* BiF2NOPo (Pmm2): HSE06 theoretical energy band gap 1.5 eV
* Co3NiU4 (R3m): r2SCAN theoretical energy band gap 0.0 eV
* FK3O8Ta2Tc (Cmcm): HSE06 theoretical energy band gap 2.5 eV
* Ru(SCN)2 (C2/m): HSE06 theoretical energy band gap 2.4 eV
* As2Ba4Te (P-4): HSE06 theoretical energy band gap 1.7 eV
* V2OCl4 (C2/m): HSE06+D3 theoretical energy band gap 2.8 eV
* GeMgP2 (I-42d): HSE06 theoretical energy band gap 2.1 eV [expt.: GeMgP2 (sphalerite, F-43m): band gap = 2.0 eV]
* F6KSb (Fm-3m): r2SCAN theoretical energy band gap 6.6 eV
* Be3B2C (Pnma): HSE06 theoretical energy band gap 0.2 eV
* Y2HfSi (C2/m): r2SCAN theoretical energy band gap 0.0 eV
* GdO9Ta3 (P21/m): HSE06 theoretical energy band gap 4.9 eV
* HfO5Sn3 (P21/c): r2SCAN+rVV10 theoretical energy band gap 0.5 eV
* AgO5PRu (P212121): r2SCAN+rVV10 theoretical energy band gap 0.8 eV
* Cd3IrO6 (R-3): HSE06 theoretical energy band gap 1.6 eV
* Ag3F6MnNO3 (P1): HSE06 theoretical energy band gap 2.8 eV
* LiCd2AuS4 (Cmmm): HSE06 theoretical energy band gap 0.6 eV
* Cu4O5W (C2/m): r2SCAN theoretical energy band gap 0.3 eV
* Bi3InTe6 (P21/m): r2SCAN+rVV10 (remark: without spin-orbit coupling) theoretical energy band gap 0.1 eV
* FO2V (P1): r2SCAN theoretical energy band gap 2.0 eV
* CrIrO6 (R-3): r2SCAN theoretical energy band gap 0.0 eV
* Cr(NH3)4ICl2 (C2/m): r2SCAN+rVV10 theoretical energy band gap 3.2 eV
* GeS3Tl2 (Cmc21): HSE06 theoretical energy band gap 1.7 eV [expt.: GeS3Tl2 (P-1): band gap = 2.3 eV]
* chalcopyrite As2CdSi (I-42d): HSE06 theoretical energy band gap 1.4 eV [expt.: band gap = 1.6 eV]
* Al5Os8Re2Ta5 (I4/m): r2SCAN theoretical energy band gap 0.0 eV